First-principles data

Crystal; Space group; Case; expt.; Theory; Remark; Result
BaSrF2ClI; Pm; Te_Cl defect (9-fold site), 25% Te; -; HSE06+D3(BJ)-ATM; -; "computed max. energy gap near EF 2.884 eV; computed E_LUMO − E_HOMO 1.418 eV; net spin magnetic moment per cell 1 Bohr magnetons; largest on-site spin moment 0.569 Bohr magnetons"
LiCuClBr; P3m1; (11-20) facet, 7.8 Å film; -; HSE06 hybrid DFT; -; computed band gap Eg 4.11 eV
RuNiGeSi; P2_1; (001) facet, 4.7 Å film; -; PET-OMat-S (machine-learned potential); -; surface energy 1.49 J/m^2
TiTaNbC3; I4mm; (110) facet, 6.7 Å film; -; DFT (PBE); -; work function φ 3.55 eV
GeSi5; P-3m1; As_Ge defect, 1 in 8; -; BLYP; -; "computed max. energy gap near EF 0.500 eV; computed E_LUMO − E_HOMO 0.000 eV"
PbSnSTe; Pmmn; (100) facet, 6.5 Å film; -; r2SCAN meta-GGA; -; "⟨dNN⟩ 2.850 angstrom; geometric slab thickness excluding atomic radii 4.396 angstrom; shortest interatomic distance 2.626 angstrom"
AuCuIn8; C222; (010) facet, 18.3 Å film; -; AM05; doubtful; average DOS within approximately ±0.2 eV of the Fermi level 0.400 states/eV per atom
MgCo6Si4Ge2; P3m1; -; -; DFT (PBEsol); -; "volumetric mass density 6.811 g/cm3; ⟨dNN⟩ 2.349 angstrom; cell parameter a 4.898 angstrom; cell parameter along the c axis 7.458 angstrom; average distance between Ge and its 6 nearest neighbours 2.449 angstrom; average distance between Si and its 6 nearest neighbours 2.375 angstrom"
TaNbN2; P-6m2; (11-20) surface, 7.3 Å film; -; DFT (PBEsol); -; surface energy 3.33 J/m^2
MoSSe; P-3m1; 2D form, 4 layers; -; r²SCAN+rVV10; -; conduction band minimum below the vacuum level 4.74 eV
Cs2SnI6; Fm-3m; -; -; r²SCAN+D3(BJ); -; "computed max. energy gap near EF 2.447 eV; computed E_LUMO − E_HOMO 0.507 eV"
ZnSnO3; C2/m; Bi substituting for Sn, 1 in 6; -; DFT (PBEsol); -; ΔE_sub 2.53 eV
K8SeS3; Pm-3m; -; -; DFT (PBE); -; "aggregate shear-wave velocity VS 2.220 km s⁻¹; Debye temperature derived from elastic moduli 223.6 K"
ordered Mg0.5Cd0.5SnO3; Cm; -; -; DFT (PBE); -; "ω_max(Γ) of the simulation cell 636.5 cm-1; mixing energy relative to CdSnO3 and MgSnO3 in the C2/m structure 12.62 meV atom⁻¹"
RhCo; P-6m2; -; -; RPBE; -; magnetic moment 1.25 Bohr magnetons per atom
ordered Ge1.5Si1.5N4; R-3m; neutral Vac_Si defect (6-fold site), 28-atom cell; -; mBJ; -; "net spin magnetic moment per cell 4 Bohr magnetons; largest on-site spin moment 0.477 Bohr magnetons"
Mg4InSb; R-3m; -; -; r2SCAN meta-GGA; -; average DOS within approximately ±0.4 eV of the Fermi level 0.180 states/eV per atom
ScAsSe2Te; R3m; P_Te defect, 1 in 7; -; PBE+D3(BJ); -; "cell parameter a 3.836 angstrom; cell parameter along the c axis 27.73 angstrom; mean distance between the dopant and its 3 nearest neighbours 2.423 angstrom; ΔV_atom/V_atom -1.997 %"
InAlO3; R32; Pb substituting for In, 1 in 8; -; optB88-vdW; doubtful: it includes the strain energy of another functional's geometry; ΔE_sub 2.68 eV
CuPt-ordered InSb0.5As0.5; -; (11-20) facet, 6.7 Å film; -; WC; -; surface energy 0.50 J/m^2
DyPtBi; F-43m; -; -; r2SCAN meta-GGA; -; volume per atom 25.2 Å³ per atom
α-NaH2N; Fddd; neutral Na_i defect, 32-atom cell; -; r2SCAN meta-GGA; doubtful; "net spin magnetic moment per cell 0.255 Bohr magnetons; largest on-site spin moment 0.007 Bohr magnetons"
LaYAuCuO4; P-6m2; Mn_Cu defect, 1 in 6; -; DFT (PBEsol); -; "computed max. energy gap near EF 0.355 eV; computed E_LUMO − E_HOMO 0.250 eV"
NbIrSi; Pnma; (100) facet, 6.4 Å film; -; DFT (PBEsol); -; computed band gap Eg 0.00 eV
ordered Mg0.25Zn0.75S0.75Se0.25; Amm2; -; -; MACE-MPA-0+D3(BJ) (machine-learned potential); -; volume per atom 21.0 Å³ per atom
ordered ScAuSn0.75Ge0.25; P-43m; -; -; PET-OMat-S (machine-learned potential); -; K0 90 GPa
AsSbSTe2; C2/m; -; -; DFT (PBE); -; "cell parameter a 20.52 angstrom; b lattice parameter 4.101 angstrom; cell parameter along the c axis 7.089 angstrom; volumetric mass density 5.437 g/cm3; ⟨dNN⟩ 2.698 angstrom; conventional unit-cell parameter β 97.77 °"
HfSc3N4; Pm-3m; -; -; DFT (PBE); doubtful; average DOS within approximately ±0.4 eV of the Fermi level 0.148 states/eV per atom
α-cristobalite SiO2; P41212; F substituting for O, 12.5% F; undoped SiO2 (amorphous, fused silica): band gap 9.0 eV (298 K); DFT (PBE); doubtful; computed max. energy gap near EF 2.962 eV
HfNbTi2O8; Cmm2; neutral Vac_O defect (site 1 of 4), 24-atom cell, from the pure elements; -; MACE-MPA-0 (machine-learned potential); -; E_f 6.20 eV
TiBrCl; P4/nmm; -; -; SevenNet-l3i5 (machine-learned potential); -; volume per atom 23.2 Å³ per atom
Ga2AlN3; P3m1; C_N defect (site 1 of 6), 16.7% C; Ga2AlN3 (alloy, P63mc): band gap 4.09 eV (film, photoluminescence peak); DFT-LDA; doubtful; computed max. energy gap near EF 0.713 eV